{"compound": "Na3MoBr8", "space_group": "C222", "method": "HSE", "computed bandgap [eV]": 0.0}
{"compound": "GaTaO4", "space_group": "Pbcn", "method": "HSE", "computed bandgap [eV]": 4.7, "lab value": "GaTaO4 (P2/c): band gap 4.61 eV (powder, diffuse reflectance)"}